3R-copper aluminum oxide by PBEsol (remark: without LO-TO splitting) -> top zone-centre optical mode 754 cm⁻¹ [measured: highest zone-centre phonon 767 cm⁻¹ (delafossite, powder, Raman spectroscopy)]
Na3As (sodium arsenide) (space group P63/mmc, No. 194) by HSE06@PBE -> calculated minimum vertical band gap 0.757 eV